HISS+SOC run on Mg₂Cd₃HgTe₆ (P3m1, #156) finished: calculated band gap = 1.2 eV
HSE06 run on V₄AlMo₃ (Fmmm, #69) finished: calculated band gap = 0.0 eV
optB86b-vdW run on ordered Mo₀.₇₅W₀.₂₅O₃ (Cm, #8), pressure: 4 GPa finished: calculated band gap = 1.2 eV
PBEsol run on Pb₂SrHf₂O₇ (I4/mmm, #139) finished: volume = 15 Å³ per atom
r2SCAN run on strontium nitride chloride (R3̄m, #166) finished: volume = 23 Å³ per atom [lab value: volume 22.81 Å³/atom (diffraction)]
LDA run on Zn3Se2Te (P3m1) finished: hole mass (harmonic mean over directions) = 0.161 m_e
r2SCAN run on TaCu₂Al (P4mm, #99) finished: density of states within about 0.2 eV of the Fermi level = 0.369 states/eV per atom, mean Fermi velocity = 6.055 10⁵ m/s, Drude plasma energy (mean over directions) = 5.367 eV, Drude plasma energy (in the basal plane) = 5.495 eV, Drude plasma energy (along c) = 5.102 eV, resistivity times mean free path, ρλ (mean over directions) = 11.26 10⁻¹⁶ Ω m²
r2SCAN run on TlO₃Cl (R3m, #160) (remark: doubtful) finished: lattice constant c = 8.029 Å [lab value: a = 6.092, c = 8.093 Å (R3m)]
r2SCAN+D3(BJ) run on rhombohedral BiAlO3 (R3c), +6.75% shear strain between [1-100] and [11-20] finished: energy relative to the unstrained cell = 16.05 meV/atom, shear stress = 6.933 GPa
SevenNet-0 (machine-learned potential) run on Ba₂ScBiO₆ (R3̄, #148), under biaxial strain of -1% in the (0001) plane (remark: doubtful) finished: energy relative to the unstrained cell = 2.173 meV/atom, mean in-plane stress, positive in tension = -2.306 GPa
SCAN run on SbRh₃ (Pm3̄m, #221), under biaxial strain of +2.4% in the (001) plane finished: density of states within about 0.2 eV of the Fermi level = 0.494 states/eV per atom, mean Fermi velocity = 3.497 10⁵ m/s, energy relative to the unstrained cell = 20.23 meV/atom, mean in-plane stress, positive in tension = 7.783 GPa
mBEEF run on Zr₂TiVN₄ (I4/mmm, #139) (remark: not the ground state; doubtful) finished: net moment = 0.2 μB per atom
HSE06 run on RbKTl2Br4 (P2/m) finished: volume = 39 Å³ per atom
evGW@r2SCAN run on ZrSe₂I₂ (C2/m, #12), under biaxial strain of +2% in the (001) plane finished: calculated smallest direct gap = 2.654 eV
PBEsol+D3 run on wurtzite magnesium telluride finished: calculated band gap = 2.5 eV [lab value: band gap 3.49 eV (β, wurtzite, direct)]
MACE-MPA-0+D3(BJ) (machine-learned potential) run on Ba₃NiO₄ (R3̄c, #167), +2.4% axial strain in the [112̄0] direction finished: volume = 19 Å³ per atom
RPA@r2SCAN run on IrRh (P4/mmm, #123) finished: energy of formation = 0.0 eV per atom
PBEsol run on Ba₂CaSrTaNbO₉ (P3m1, #156) finished: energy of formation = -3.0 eV per atom
LDA run on CdMg₂S₂O (Cm, #8) finished: hole mass (harmonic mean over directions) = 0.401 m_e, energy of mixing from CdMg2O3 and CdMg2S3 in the P3m1 structure = 55.48 meV/atom
MACE-MPA-0 (machine-learned potential) run on TiCu₅ (F4̄3m, #216) finished: lowest optical phonon at the zone centre (negative if imaginary) = 61.28 cm⁻¹
HISS run on ordered Rb₀.₅K₀.₅TlIn₂Te₂ (C2/m, #12), lattice fixed to that of RbKTl₂Au₄Te₄ finished: calculated band gap = 0.4 eV
PBEsol run on ZrRh2Pd (P4/mmm) finished: density of states within about 0.2 eV of the Fermi level = 0.930 states/eV per atom, mean Fermi velocity = 3.770 10⁵ m/s, shear modulus (Hill average) = 111.6 GPa, Young's modulus (Hill average) = 287.0 GPa, elastic constant C11 = 333.5 GPa, elastic constant C12 = 162.3 GPa
PET-OMAD-S (machine-learned potential) run on cobalt disilicide (I4/mcm, #140) (remark: without LO-TO splitting) finished: top optical phonon = 423 cm⁻¹
GFN1-xTB (tight binding) run on Ga2Al3As5 (Cm), -0.8% uniaxial strain along [100] finished: energy relative to the unstrained cell = 0.416 meV/atom, uniaxial stress, positive in tension = -0.733 GPa
PBEsol run on lutetium stannate (C2/m, #12) finished: mean electronic relative permittivity = 3.811, long-wavelength refractive index (mean over directions) = 1.952
mBEEF run on NiCu₂Ag₂ (Cm, #8) finished: energy of formation = 0.2 eV per atom
PBEsol+DMFT run on iron(IV) fluoride (Cmmm, #65) (remark: not the ground state) finished: largest lasting moment of a d shell in the paramagnet = 3.922 μB, largest instantaneous moment of a d shell = 4.017 μB
PBEsol+DMFT run on Mg₂MnI₆ (C2/m, #12), lattice fixed to that of Mg₂CaI₆ finished: calculated band gap = 3.6 eV
r2SCAN run on AlBAs₂ (P4̄m2, #115), +1.5% biaxial strain in (001), no Poisson relaxation finished: lowest optical phonon at the zone centre (negative if imaginary) = 88.03 cm⁻¹
HSE06+D3(BJ) run on silicon(IV) oxide (P3̄m1, #164) finished: calculated band gap = 8.6 eV [lab value: SiO2 (amorphous, fused silica): band gap 8.9 eV]
HSE06 run on YInGa₂N₄ (I4̄, #82), under biaxial strain of -2.4% in the (001) plane finished: calculated band gap = 2.6 eV
PET-MAD-S 1.6 (machine-learned potential) run on ordered Sn₀.₅Ge₀.₅Se₂ (P4̄2c, #112) finished: volume = 29 Å³ per atom